Computed values

Compound & Symmetry & System & Functional & Remark & Result & experiment \\
\hline
tetragonal TlInTe2 & I4/mcm & - & GGA-PBEsol & without LO-TO splitting & highest phonon wavenumber at q = 0 (without LO–TO splitting) 182 1/cm & - \\
monoclinic NaAuBaTe2 & No. 13 & - & DFT-LDA & doubtful: it includes the strain energy of another functional's geometry & formation energy -0.94 eV per atom & - \\
wurtzite aluminum antimonide & - & ε_biax = +1.5% in the (0001) plane, all other strains zero & r2SCAN meta-GGA & - & strain-induced change in total energy 5.648 meV per atom; average in-plane normal stress (+ tensile, − compressive) 1.967 GPa & - \\
HfPt2S2Se4 & Cm & - & DFT-LDA & - & theoretical direct band gap 0.720 eV & - \\
rhombohedral Li2MgZnN2 & No. 160 & - & r2SCAN meta-GGA & without LO-TO splitting & highest phonon wavenumber at q = 0 (without LO–TO splitting) 567 1/cm & - \\
tetragonal AgCu5 & No. 123 & under an applied pressure of 5 GPa & GGA-PBEsol & without LO-TO splitting & highest phonon wavenumber at q = 0 (without LO–TO splitting) 268 1/cm & - \\
tetragonal Mg2ScSn & No. 123 & ε_biax = +2.4% in the (001) plane, all other strains zero & r2SCAN+SOC & - & theoretical band gap Eg 0.00 eV & - \\
orthorhombic PbHgS2 & No. 26 & - & GW (G₀W₀@PBEsol) & - & theoretical direct band gap 1.979 eV & - \\
cubic Rh3Sn & No. 221 & in the Ni3Sn lattice & rev-vdW-DF2 & - & density of states within about 0.2 eV of the Fermi energy 0.811 states/eV per atom; average vF 3.978 10⁵ m/s & - \\
tetragonal Rb2PtF4Cl2 & No. 139 & - & optB88-vdW & - & electron effective mass m* 0.67 m_0 & - \\
ZnCuIr4Sn4 & C2/m & - & optPBE-vdW & - & mean atomic volume 18.7 A^3/atom & - \\
TiWCN & I41md & - & PET-OMat-S (machine-learned potential) & - & formation energy -0.68 eV per atom & - \\
orthorhombic antimony selenide & - & - & rVV10 & - & mean atomic volume 28.8 A^3/atom & volume 27.09 Å³/atom (diffraction) \\
tetragonal Ca2HFCl2 & No. 115 & - & HSE12 & - & theoretical band gap Eg 6.04 eV & - \\
trigonal LaAl2Si2 & No. 164 & (0001) biaxial strain, ε = +3% & HISS & - & lowest zone-centre optic mode frequency (negative when imaginary) 135.9 1/cm & - \\
rhombohedral Ti2GaN & No. 166 & - & WC & doubtful: it includes the strain energy of another functional's geometry & formation energy -1.30 eV per atom & - \\